First-principles data

Crystal & Space group & Functional & Remark & Result & experiment \\
\hline
C15 ZrFe$_{2}$ & - & DFT (PBEsol) & - & crystal density 8.088 g/cm³; average nearest-neighbor distance ⟨d$_{NN}$⟩ 2.592 Å; cell length a 6.933 Å; average of the 6 shortest interatomic distances from the Fe site 2.451 Å & density 7.7 g/cm³, a = 7.074 Å \\
NbW$_{2}$Si$_{6}$ & C222, orthorhombic & DFT (PBEsol) & - & crystal density 8.518 g/cm³; average nearest-neighbor distance ⟨d$_{NN}$⟩ 2.543 Å; cell length a 4.671 Å; b-axis lattice constant 8.038 Å; lattice constant c 6.533 Å; average of the 10 shortest interatomic distances from the Si site 2.635 Å & - \\
Ba$_{10}$InAl$_{10}$Sb & Pmm2, orthorhombic & DFT (r2SCAN) & - & crystal density 4.348 g/cm³; average nearest-neighbor distance ⟨d$_{NN}$⟩ 3.176 Å; cell length a 6.062 Å; b-axis lattice constant 11.25 Å; lattice constant c 10.53 Å; average of the 5 shortest interatomic distances from the Sb site 3.566 Å & - \\
Sb$_{2}$TaMoO$_{8}$ & I$\bar{4}$, tetragonal & DFT (PBE) & - & crystal density 6.817 g/cm³; average nearest-neighbor distance ⟨d$_{NN}$⟩ 1.960 Å; cell length a 5.280 Å; lattice constant c 11.33 Å; average of the 4 shortest interatomic distances from the Mo site 1.856 Å & - \\
NaCl-type BaTe & - & DFT-LDA & - & crystal density 5.355 g/cm³; average nearest-neighbor distance ⟨d$_{NN}$⟩ 3.450 Å; cell length a 6.901 Å; average of the 6 shortest interatomic distances from the Te site 3.450 Å & density 5.13 g/cm³ (298 K), a = 7 Å (cF8) \\
GeSc$_{2}$Te$_{4}$ & I$\bar{4}$m2, tetragonal & DFT (PBEsol) & - & crystal density 5.708 g/cm³; average nearest-neighbor distance ⟨d$_{NN}$⟩ 2.884 Å; cell length a 5.826 Å; lattice constant c 11.54 Å; average of the 6 shortest interatomic distances from the Sc site 2.902 Å & - \\
thenardite-type Ag$_{2}$SO$_{4}$ & - & DFT (PBEsol) & - & crystal density 5.489 g/cm³; average nearest-neighbor distance ⟨d$_{NN}$⟩ 1.719 Å; average of the 6 shortest interatomic distances from the Ag site 2.517 Å & density 5.363 g/cm³ (298 K) \\
Au3Cd & Fm-3m & DFT (r2SCAN) & - & crystal density 16.02 g/cm³; average nearest-neighbor distance ⟨d$_{NN}$⟩ 2.871 Å; cell length a 6.631 Å; average of the 8 shortest interatomic distances from the Cd site 2.871 Å & - \\
monteponite (CdO) & - & DFT (r2SCAN) & - & crystal density 8.088 g/cm³; average nearest-neighbor distance ⟨d$_{NN}$⟩ 2.362 Å; cell length a 4.724 Å; average of the 6 shortest interatomic distances from the Cd site 2.362 Å & density 8150 kg/m³ (cubic, 298 K), a = 4.68 Å (cubic) \\
tetragonal FeRbCl4 & P4/mmm & DFT (PBEsol) & - & crystal density 2.759 g/cm³; average nearest-neighbor distance ⟨d$_{NN}$⟩ 2.549 Å; cell length a 4.704 Å; lattice constant c 7.702 Å; average distance from the Cl site to its first coordination shell 2.337 Å & - \\
In$_{4}$GaAl$_{2}$Sb$_{7}$ & R3m, rhombohedral & DFT (PBE) & - & crystal density 5.045 g/cm³; average nearest-neighbor distance ⟨d$_{NN}$⟩ 2.765 Å; cell length a 4.570 Å; lattice constant c 78.35 Å; average of the 4 shortest interatomic distances from the Sb site 2.800 Å & - \\
CuCo3 & P4/mmm & DFT (PBEsol) & - & crystal density 9.396 g/cm³; average nearest-neighbor distance ⟨d$_{NN}$⟩ 2.436 Å; cell length a 2.455 Å; lattice constant c 7.049 Å; average of the 12 shortest interatomic distances from the Co site 2.458 Å & - \\
Be$_{2}$ZnH$_{6}$ & C222, orthorhombic & DFT (r2SCAN) & - & crystal density 1.657 g/cm³; average nearest-neighbor distance ⟨d$_{NN}$⟩ 1.443 Å; cell length a 4.480 Å; b-axis lattice constant 8.079 Å; lattice constant c 4.954 Å; average distance from the H site to its first coordination shell 1.421 Å & - \\
Ag$_{5}$CuBi$_{2}$ & Pm, monoclinic & DFT (PBEsol) & - & crystal density 11.08 g/cm³; average nearest-neighbor distance ⟨d$_{NN}$⟩ 2.823 Å; cell length a 5.468 Å; b-axis lattice constant 4.671 Å; lattice constant c 6.008 Å; conventional unit cell angle β 94.78 ° & - \\
BaCaMn$_{2}$O$_{6}$ & P4/mmm, tetragonal & DFT (PBE) & not the ground state & crystal density 5.563 g/cm³; average nearest-neighbor distance ⟨d$_{NN}$⟩ 2.079 Å; cell length a 5.465 Å; lattice constant c 3.831 Å; average of the 6 shortest interatomic distances from the Mn site 1.928 Å & - \\
TaPtNi$_{2}$Si$_{4}$ & Pm, monoclinic & DFT (PBEsol) & - & crystal density 9.400 g/cm³; average nearest-neighbor distance ⟨d$_{NN}$⟩ 2.336 Å; cell length a 5.357 Å; b-axis lattice constant 2.933 Å; lattice constant c 6.837 Å; conventional unit cell angle β 95.03 ° & - \\